Computed values

hybrid DFT (HSE06) run on Pb3STe2 (I4/mmm) finished: theoretical energy band gap = 0.7 eV
hybrid DFT (HSE06) run on cubic BAs (F-43m) finished: theoretical energy band gap = 1.9 eV [lab value: band gap = 1.82 eV (zincblende)]
r2SCAN+rVV10 run on PbGe2Si2 (R3m), using the SnGe2Si2 cell parameters finished: theoretical energy band gap = 0.0 eV
HSEsol run on CsLuTeSe (R3m) finished: theoretical energy band gap = 2.0 eV
SCAN+rVV10 run on Sr2Sc2O5 (P4/mmm) finished: theoretical energy band gap = 2.4 eV
DFT (PBEsol) run on Rb3KI4 (Cmmm), -3% (001) biaxial strain finished: theoretical energy band gap = 3.8 eV
hybrid DFT (HSE06) run on orthorhombic perovskite barium titanium oxide, shear strain of +4.5% between the [010] and [001] directions (remark: doubtful: the cell may not be fully relaxed) finished: theoretical energy band gap = 3.3 eV [lab value: unstrained BaTiO3 (phase not stated): band gap = 3.41 eV (polycrystal, thermal gap extrapolated to 0 K from high-temperature redox enthalpies, high-temperature equilibrium conductivity)]
DFT (LDA) run on Ti3Mo3Ge2Si (P-62m), uniaxial [0001] strain of -2% finished: theoretical energy band gap = 0.0 eV
r2SCAN-L run on GeS2 (germanium(IV) sulfide) (Fdd2), uniaxial [010] strain of -0.8% finished: theoretical energy band gap = 2.6 eV [lab value: unstrained GeS2 (phase not stated): band gap = 3.4 eV]
r2SCAN+SOC run on Ta4Ti3 (P6/mmm) finished: theoretical energy band gap = 0.0 eV
hybrid DFT (HSE06) run on orthorhombic chromium monoboride, shear strain of +2.25% between the [001] and [010] directions finished: theoretical energy band gap = 0.0 eV [lab value: unstrained CrB (orthorhombic, Bf type, Cmcm): band gap = 0 eV (metallic, no gap)]
DFT (r2SCAN) run on ZrGeO4 (zirconium orthogermanate) (I41/amd), +0.5% (001) biaxial strain finished: theoretical energy band gap = 5.1 eV
HISS run on LaHfIr2 (P4/mmm) finished: theoretical energy band gap = 0.0 eV
DFT (r2SCAN) run on Ba3OTe2 (P-3m1) finished: theoretical energy band gap = 1.6 eV
CAM-B3LYP run on YCuSnS3 (Ama2) finished: theoretical energy band gap = 4.8 eV
DD-r2SCANH run on LiBiS2 (R-3m), -1.5% (0001) biaxial strain finished: theoretical energy band gap = 2.3 eV
DFT (r2SCAN) run on AgAlS2 (silver aluminum disulfide) (P3m1), (10-10) plane strained biaxially by +1%, remaining dimensions unchanged finished: theoretical energy band gap = 2.2 eV [lab value: unstrained AgAlS2 (I-42d): band gap = 3.19 eV (single crystal, 300 K, thermoreflectance)]
vdW-DF3-opt2 run on BaPdP (P63/mmc) finished: theoretical energy band gap = 0.0 eV
mBEEF run on Mo3Au2 (I4/mmm) finished: theoretical energy band gap = 0.0 eV
HISS run on TaRuCoCu (F-43m) finished: theoretical energy band gap = 0.0 eV
hybrid DFT (HSE06) run on Cu2HgSnS2Se2 (Fmm2) finished: theoretical energy band gap = 0.6 eV
DFT (r2SCAN) run on ScZrCoZn (P4mm) finished: theoretical energy band gap = 0.0 eV
hybrid DFT (HSE06) run on Hf2ZrVN4 (P3m1), using the Hf2ZrTaN4 cell parameters finished: theoretical energy band gap = 0.0 eV
DFT (r2SCAN) run on GaB2P2Sb (P3m1), at 10 GPa finished: theoretical energy band gap = 0.1 eV